crystal	symmetry	case	functional	remark	result	measured
MnCo2CuN	P4/mmm	-	optPBE-vdW	-	ΔHf -0.08 eV atom⁻¹	-
NaLi2TlI4	Cmmm	-	DD-r2SCANH	-	calculated energy band gap 4.72 eV	-
BaAlGaPo4	I222	-	TM	-	volume per atom 36.4 A^3/atom	-
Sc3Se2SF3	R32	-	DFT (PBEsol)	-	lowest optical phonon frequency at Γ (imaginary shown as negative) 100.2 1/cm	-
Sr3AsFBr2	P4/mmm	-	DFT (PBEsol)	-	elastic stiffness constant C13 8.09 GPa; elastic stiffness constant C33 78.86 GPa; elastic stiffness constant C44 14.13 GPa; Poisson's ratio from the Hill-averaged bulk and shear moduli 0.238; polycrystalline longitudinal sound velocity 4.019 km s⁻¹; vt (polycrystal) 2.357 km s⁻¹	-
Ti4ZnCoN2	Amm2	biaxially strained by +2.4% in the (010) plane, cell otherwise fixed	DFT-LDA	-	calculated energy band gap 0.00 eV	-
ScTaO4	Pnc2	-	LAK	-	directionally averaged hole effective mass (harmonic mean) 2.714 m_0	-
Cd3Ag3Al2	P-62m	-	DFT (r2SCAN)	-	ΔHf 0.09 eV atom⁻¹	-
Ba3MgO	Pm-3m	-1% biaxial strain in the (001) plane	hybrid DFT (HSE06)	without LO-TO splitting	maximum zone-center phonon frequency (no LO-TO splitting) 142 1/cm	-
TaNi5Al4	P4/mmm	-	DFT (PBEsol)	-	bulk modulus B0 184 GPa	-
LiHf4InC2	P-6m2	-	DFT (PBEsol)	-	lowest optical phonon frequency at Γ (imaginary shown as negative) 34.85 1/cm; basal-plane ρe-ph at 300 K 19.46 μΩ-cm; phonon-limited electrical resistivity ρc at 300 K 172.7 μΩ-cm; electron-phonon coupling parameter 0.279; electronic mean free path at T = 300 K 7.090 nm	-
MgTa2O6	P42/mnm	+3% biaxial strain in the (001) plane	hybrid DFT (HSE06)	-	calculated direct gap Eg,dir 4.302 eV	unstrained MgTa2O6 (P42/mnm): band gap 4.28 eV (absorption edge in optical transmission)
NbNi2Si2	I4/mmm	-	hybrid DFT (HSE06)	-	volume per atom 12.7 A^3/atom	-
SrLiZn2Ga	Imm2	-	DFT-LDA	-	density of states within about 0.2 eV of the Fermi energy 0.528 states/eV per atom	-
ordered CuIn0.5Ga0.5O2	C2/m	-	r2SCAN-L	doubtful: it includes the strain energy of another functional's geometry	ΔHf -1.37 eV atom⁻¹	-
CrAl	Cmcm	-	DFT (r2SCAN)	doubtful	ΔHf 0.19 eV atom⁻¹	-